{"formula": "CsCd4P3", "sg": "R-3m", "case": "(11-20) surface, 8.7 Å film", "xc": "PBE+D3(BJ)", "VBM depth below vacuum [eV]": 3.75}
{"formula": "InGaSe2", "sg": "No. 156", "case": "2D slab, 2 layers", "xc": "r2SCAN+D3(BJ)", "remark": "doubtful", "VBM depth below vacuum [eV]": 6.04}
{"formula": "ZrTiO4", "sg": "P21212", "case": "(010) surface, 10.3 Å film", "xc": "DFT-PBEsol", "VBM depth below vacuum [eV]": 6.60}
{"formula": "chalcopyrite CuInSe2(110) surface", "sg": "No. 122", "case": "6.1 Å film", "xc": "DFT (LDA)", "VBM depth below vacuum [eV]": 5.41, "experiment": "CuInSe2 (I-42d): ionisation energy 5.65 eV (single crystal, (011) face, photoelectron spectroscopy)"}